{"formula": "L12 Co3Ta", "case": "(111) in-plane biaxial strain of +2.4%", "xc": "mBEEF", "volume per atom [Å³ per atom]": 12, "measured": "unstrained Co3Ta (Pm-3m): volume = 12.36 Å³/atom (diffraction)"}
{"formula": "GaNi2Co", "sg": "P4/mmm, #123", "case": "uniaxial [001] strain of -1%", "xc": "GGA-PBEsol", "volume per atom [Å³ per atom]": 11}
{"formula": "Al3GaNb2", "sg": "R-3m, #166", "xc": "GGA-PBEsol", "volume per atom [Å³ per atom]": 15}
{"formula": "HfB (hafnium monoboride)", "sg": "Cmcm, #63", "xc": "PET-OMAD-S (machine-learned potential)", "volume per atom [Å³ per atom]": 13}
{"formula": "ZnCa2O3", "sg": "Immm, #71", "xc": "HSE", "volume per atom [Å³ per atom]": 12}
{"formula": "NiAs-type IrSn", "sg": "P63/mmc", "case": "at 6 GPa", "xc": "r²SCAN", "volume per atom [Å³ per atom]": 19, "measured": "IrSn (P63/mmc) at ambient pressure: volume = 19.05 Å³/atom (diffraction)"}
{"formula": "Ca2NH (calcium nitride hydride)", "sg": "R3m, #160", "xc": "HSE", "volume per atom [Å³ per atom]": 16, "measured": "Ca2NH (Fd-3m): volume = 16.28 Å³/atom (293 K, diffraction)"}
{"formula": "tetragonal BiOBr", "sg": "P4/nmm", "xc": "GGA-PBEsol", "volume per atom [Å³ per atom]": 21, "measured": "volume = 20.64 Å³/atom (diffraction)"}
{"formula": "ZrNi2Si2", "sg": "I4/mmm", "case": "-1.2% biaxial strain in the (001) plane", "xc": "TM", "volume per atom [Å³ per atom]": 13, "measured": "unstrained ZrNi2Si2 (I4/mmm): volume = 13.61 Å³/atom (diffraction)"}
{"formula": "2H-SiGe", "case": "under 3 GPa pressure", "xc": "Tersoff (force field)", "volume per atom [Å³ per atom]": 21}
{"formula": "Ni2Ti", "sg": "Fd-3m, #227", "xc": "EAM (force field)", "volume per atom [Å³ per atom]": 13}
{"formula": "AlAuHf", "sg": "P-6m2, #187", "xc": "GGA-PBEsol", "volume per atom [Å³ per atom]": 18}
{"formula": "Mo2LaC2", "sg": "I4/mmm, #139", "xc": "HSE", "volume per atom [Å³ per atom]": 15}
{"formula": "CuIrS2", "sg": "R-3m", "xc": "optB88-vdW", "volume per atom [Å³ per atom]": 19}
{"formula": "Pt6SiGe3", "sg": "C2/m", "xc": "r²SCAN", "volume per atom [Å³ per atom]": 16}
{"formula": "SnO2", "sg": "Ima2", "xc": "GGA-PBEsol", "remark": "doubtful: it relaxed to a cell whose proportions differ from the given one's by over 8%", "volume per atom [Å³ per atom]": 26, "measured": "SnO2 (P42/mnm): volume = 11.91 Å³/atom (diffraction)"}